Calculated properties

Crystal	Space group	Theory	Result	experiment
ZrPtPb	F-43m	HSE	calculated least direct gap 2.04 eV	-
BaCd2P2 (barium cadmium phosphide)	P-3m1	HSE	calculated least direct gap 1.49 eV; calculated band gap with spin-orbit coupling 1.46 eV	band gap 1.51 eV (extrapolated with Varshni's formula, for 0 K, by photoluminescence), band gap 1.46 eV (powder, photoluminescence)